HSE06+D3 gives LiSrAlF₆ (LiSAF) a computed lowest direct bandgap of 9.90 eV. In the lab, it shows an optical gap of 10.4 eV (optical absorption edge).
OFR2 gives chalcopyrite ZnGeAs₂ a volume per atom of 22.1 Å³/atom. Measurements on it find a volume of 22.40 Å³/atom (diffraction).
HSEsol gives K₃CdB₅O₁₀ (P2₁/c, #14) (remark: it relaxed far from the starting structure) a unit-cell edge length a of 7.530 Å, a b lattice parameter of 19.232 Å, a unit-cell parameter c of 8.381 Å and a lattice angle β of 118.68 degrees.
an optimally tuned hybrid with spin-orbit coupling gives K₂Au₂SnS₄ (P1̄, #2) (r2SCAN+rVV10 optimized structure) a computed lowest direct bandgap of 3.48 eV.
optB88-vdW predicts that C15 ZrCo2 (Fd-3m) has a unit-cell edge length a of 6.879 Å. When ZrCo2 (Fd-3m) is measured, a = 6.951 Å (MgCu2 type (C15)).
HSE06 hybrid DFT predicts that KI (Fm-3m) has a characteristic Debye temperature Θ of 130 K. In experiments on it, the Debye temperature is 130.1 K (calorimetric, specific heat).
RPA gives monoclinic MgWO₄ (at the r²SCAN equilibrium geometry) a compression modulus of 151 GPa. In experiments on MgWO4 (P2/c), the bulk modulus is 160 GPa (wolframite, powder, high-pressure x-ray diffraction).
revPBE predicts that VCo₃ (P6₃/mmc, #194) has a formation energy of -0.15 eV per atom.